First-principles data

We ran rev-vdW-DF2 on CrPS₄ (space group #12) and found that its a-axis length is 10.89 angstrom, its cell parameter along the b axis is 7.221 angstrom, its c-axis length is 6.071 angstrom, its D_calc is 2.941 g cm⁻³, its mean nearest-neighbour (NN) spacing is 2.116 angstrom and its angle between the a and c axes of the conventional cell is 92.17 °. In experiments on CrPS4 (C2/m), a = 10.857, b = 7.248, c = 6.142 Å (powder X-ray diffraction, on the paper's own axes). In experiments on CrPS4 (C2), the density is 2.88 g/cm³ (directly measured density).

We ran PBEsol on BaCaRuO4 (space group I4mm) (-1% biaxial strain in the (001) plane) and found that its a-axis length is 3.820 angstrom, its c-axis length is 12.85 angstrom, its D_calc is 6.065 g cm⁻³, its mean nearest-neighbour (NN) spacing is 2.114 angstrom, its shortest Ru nearest-neighbour distance is 1.912 angstrom and its maximum first-shell Ru–neighbour separation r_max is 2.160 angstrom.

We ran LDA on scandium bismuth iron oxide (ScBiFe₂O₆) (space group #146) (-4.5% isotropic strain within the (0001) plane) and found that its a-axis length is 4.997 angstrom.

When Si₂GeN₄ (space group #11) (under uniaxial strain of +2% in the [010] direction) is calculated with PBEsol, the a-axis length is 7.708 angstrom, the cell parameter along the b axis is 3.025 angstrom, the c-axis length is 7.740 angstrom, the D_calc is 3.911 g cm⁻³, the mean nearest-neighbour (NN) spacing is 1.752 angstrom and the shortest Ge nearest-neighbour distance is 1.830 angstrom.

We ran PBEsol on lead hafnium titanium oxide (Pb₂HfTiO₆) (space group #123) and found that its a-axis length is 4.041 angstrom, its c-axis length is 7.991 angstrom, its D_calc is 9.378 g cm⁻³, its mean nearest-neighbour (NN) spacing is 2.136 angstrom and its shortest Pb nearest-neighbor distance is 2.770 angstrom.

We ran PBE on In₆PAs₄Sb (space group #156) and found that its a-axis length is 4.398 angstrom, its c-axis length is 21.59 angstrom, its D_calc is 5.241 g cm⁻³, its mean nearest-neighbour (NN) spacing is 2.669 angstrom, its shortest As nearest-neighbour distance is 2.662 angstrom and its maximum first-shell As–neighbour separation r_max is 2.689 angstrom.

We ran PBEsol on C15 Ir₂Y and found that its a-axis length is 7.493 angstrom, its D_calc is 14.95 g cm⁻³, its mean nearest-neighbour (NN) spacing is 2.802 angstrom, its shortest Ir nearest-neighbour distance is 2.649 angstrom and its maximum first-shell Ir–neighbour separation r_max is 2.649 angstrom. Measurements on Ir2Y (Fd-3m) find a = 7.5 Å (diffraction).

When the Hf-Ag compound Hf₂Ag (space group #139) is calculated with PBEsol, the a-axis length is 3.174 angstrom, the c-axis length is 11.81 angstrom, the D_calc is 12.97 g cm⁻³ and the mean nearest-neighbour (NN) spacing is 2.969 angstrom.

When the Ho-Eu-Co-Al compound HoEu₂Co₈Al (space group #194) is calculated with PBE+U, the a-axis length is 5.090 angstrom and the c-axis length is 16.52 angstrom.

We ran rev-vdW-DF2 on manganese chloride (MnCl₂) (space group #12) (under uniaxial strain of +2% in the [100] direction) and found that its a-axis length is 6.433 angstrom, its cell parameter along the b axis is 3.629 angstrom, its c-axis length is 5.739 angstrom, its D_calc is 3.119 g cm⁻³, its mean nearest-neighbour (NN) spacing is 2.518 angstrom and its shortest Cl nearest-neighbour distance is 2.518 angstrom. Measurements on unstrained MnCl2 (scacchite, R-3m) find a density of 3.04 g/cm³ (calculated from measured cell, X-ray density).

When NbOI₂ (space group #5) (under uniaxial strain of -1% in the [001] direction) is calculated with PBE+D3(BJ), the a-axis length is 15.22 angstrom, the cell parameter along the b axis is 3.893 angstrom, the c-axis length is 7.436 angstrom, the D_calc is 5.669 g cm⁻³, the mean nearest-neighbour (NN) spacing is 2.340 angstrom and the shortest Nb nearest-neighbour distance is 1.853 angstrom. As measured, NbOI2 (C2) has a = 15.18, b = 3.92, c = 7.52 Å (on the paper's own axes).

When Mn₂Ge₂Se₃Te (space group #6) (under uniaxial strain of -1.6% in the [100] direction) is calculated with rev-vdW-DF2, the a-axis length is 3.924 angstrom, the cell parameter along the b axis is 3.975 angstrom, the c-axis length is 11.29 angstrom, the D_calc is 5.844 g cm⁻³, the mean nearest-neighbour (NN) spacing is 2.681 angstrom and the shortest Se nearest-neighbour distance is 2.629 angstrom.

When LaBiAl2O6 (space group R32) is calculated with PBE, the a-axis length is 5.414 angstrom, the c-axis length is 13.15 angstrom, the D_calc is 7.430 g cm⁻³ and the mean nearest-neighbour (NN) spacing is 2.028 angstrom.

We ran PBE on Ca₂SbPO₆ (space group #225) and found that its a-axis length is 7.880 angstrom, its D_calc is 4.464 g cm⁻³ and its mean nearest-neighbour (NN) spacing is 1.994 angstrom.

When MoZrCS (space group #187) (-0.5% isotropic strain within the (0001) plane) is calculated with PBEsol, the a-axis length is 3.331 angstrom, the c-axis length is 22.99 angstrom, the D_calc is 6.951 g cm⁻³, the mean nearest-neighbour (NN) spacing is 2.315 angstrom, the shortest C nearest-neighbour distance is 2.137 angstrom and the maximum first-shell C–neighbour separation r_max is 2.297 angstrom.

We ran PBEsol on In₄PAs₂Sb (space group #6) (+0.75% isotropic strain within the (001) plane) and found that its a-axis length is 7.585 angstrom, its cell parameter along the b axis is 4.373 angstrom, its c-axis length is 7.514 angstrom, its D_calc is 5.390 g cm⁻³, its mean nearest-neighbour (NN) spacing is 2.627 angstrom and its shortest P nearest-neighbour distance is 2.557 angstrom.